First-principles data

W2ZrTiN4 (Cmmm), at 2 GPa; PBEsol; volume per atom: 10.1 Å^3/atom
zinc-blende SiGe (F-43m), +0.5% biaxial strain in the (001) plane; MACE-MPA-0 (machine-learned potential) (remark: without LO-TO splitting); highest optical phonon frequency at Γ: 313 cm⁻¹ [experiment: Si0.5Ge0.5 (diamond-type random alloy, Fd-3m): highest zone-centre phonon = 490 cm⁻¹ (film, 300 K, Raman scattering)]
W2SiC (P4/mmm, No. 123); PBE; bulk modulus B_0: 244 GPa
GdPd3 (Pm-3m, No. 221); PBEsol; volume per atom: 16.9 Å^3/atom [experiment: volume = 16.98 Å³/atom (diffraction)]
Ga5AlN6 (P31m), +1.5% biaxial strain in the (0001) plane; PBE; total (electronic + ionic) dielectric constant: 10.9
VSnSe4, two-dimensional (2D) nanosheet, biaxial in-plane strain ε = +1.5%; PBE; net magnetic moment μ: 0.15 Bohr magnetons per atom
Zn2SeTe (R3m, No. 160); PET-OMat-S (machine-learned potential); volume per atom: 26.6 Å^3/atom
L12 TaIr3; r²SCAN; density of states within about 0.2 eV of the Fermi energy: 0.318 states/eV per atom; Fermi velocity averaged over the Fermi surface: 6.521 10⁵ m/s
Sc2TiAlO6 (Fm-3m, No. 225); SevenNet-l3i5 (machine-learned potential); min. optical phonon freq. at Γ (imag. as negative): -340.5 cm⁻¹
IrCu (P-6m2, No. 187); SevenNet-0 (machine-learned potential); enthalpy of formation: 0.10 eV per atom
LuRu3B2 (P6/mmm), +3% biaxial strain in the (0001) plane; r²SCAN; perpendicular strain ε_⊥ along the (0001) normal: -1.855 %
SiGe7 (P-43m), +1.6% biaxial strain in the (111) plane, other dimensions held; GFN1-xTB (tight binding); min. optical phonon freq. at Γ (imag. as negative): 66.50 cm⁻¹
GaAlN2 (P4/mmm); PBEsol; bulk modulus B_0: 248 GPa
Ca2In (Pnma, No. 62), +1% equibiaxial strain in (001); PET-OMAD-S (machine-learned potential); volume per atom: 31.1 Å^3/atom [experiment: unstrained Ca2In (Pnma): volume = 32.53 Å³/atom (diffraction)]
PbSi5N8 (Pm, No. 6); MACE-MPA-0 (machine-learned potential); bulk modulus B_0: 147 GPa
Ta2CrMoP4 (P3m1, No. 156); r²SCAN; density of states within about 0.2 eV of the Fermi energy: 0.507 states/eV per atom
SnSiO4 (P2, No. 3), uniaxial [010] strain of +1%; PBEsol; volume per atom: 14.1 Å^3/atom
barium titanium sulfide (R3m, No. 160); PBEsol; G_Hill: 34.78 GPa; aggregate Young's modulus Y (VRH): 89.67 GPa; relative energy vs. the Amm2 polymorph: -0.78 meV atom⁻¹; isotropic Poisson ratio (VRH): 0.289; longitudinal sound speed in the polycrystalline material: 5.236 km/s; polycrystalline transverse sound velocity: 2.851 km/s
Hf2SnSiO8 (Cmm2); MACE-MPA-0 (machine-learned potential); enthalpy of formation: -2.91 eV per atom
Si6GeC5 (P31m, No. 157), -1% equibiaxial strain in (0001); PBE; volume per atom: 11.8 Å^3/atom
Fe5ZnO8 (F-43m, No. 216), uniaxial [110] strain of -1.2%; PBE; maximum local spin moment: 3.816 μ_B; total energy per atom referenced to zero strain: 0.855 meV atom⁻¹; applied uniaxial stress (σ > 0 for tension): -1.973 GPa
SrCaRu2O6 (I-42m, No. 121), -2.4% equibiaxial strain in (001); PBEsol; volume per atom: 11.2 Å^3/atom
α-MnTe (P63/mmc), +2.4% biaxial strain in the (0001) plane, other dimensions held; LDA; calculated energy band gap: 0.00 eV [experiment: unstrained MnTe (B8, P63/mmc): optical gap = 1.3 eV]
SnGe3Si2N8 (Pm), +1% biaxial strain in the (001) plane; MACE-MPA-0 (machine-learned potential); total energy per atom referenced to zero strain: 2.132 meV atom⁻¹; half-trace of the in-plane stress tensor (compression negative): 2.684 GPa
Hf2Sn2TeS3Se4, sheet, -1% biaxial strain in its plane; PET-OMat-S (machine-learned potential); total energy per atom referenced to zero strain: 1.699 meV atom⁻¹; mean normal membrane stress (tension positive): -0.675 N/m
Mg2CdZnO4 (P3m1, No. 156), at a pressure of 6 GPa; HSE06+D4; calculated smallest direct gap: 2.546 eV
2H-cuprous aluminate (P63/mmc, No. 194); PW91; volume per atom: 10.3 Å^3/atom [experiment: volume = 9.99 Å³/atom (diffraction)]
Sn2ZrTiO6 (Pmm2, No. 25), uniaxial [001] strain of +3%; MACE-MPA-0 (machine-learned potential); volume per atom: 15.3 Å^3/atom
cadmium thiogallate (Fd-3m, No. 227), uniaxial [001] strain of +1.2%; r²SCAN (remark: doubtful); electron effective mass m*: 0.47 mₑ [experiment: unstrained CdGa2S4 (I-4): electron mass = 0.19 m_e (single crystal, in the basal plane, 10 K, analysis of measured exciton spectra)]
Sn2GeSi7 (Cm, No. 8); PBE; shortest Si–neighbor distance in the first coordination shell: 2.371 Å; longest Si–neighbour distance in the first coordination sphere: 2.620 Å
In3P2As (Pmm2), -1% biaxial strain in the (001) plane; r²SCAN; total energy per atom referenced to zero strain: 1.495 meV atom⁻¹; half-trace of the in-plane stress tensor (compression negative): -0.903 GPa
A-type Y2O3 (P-3m1); MACE-MPA-0 (machine-learned potential); bulk modulus B_0: 143 GPa [experiment: Y2O3 (Ia-3): bulk modulus = 146 GPa (powder, equation of state)]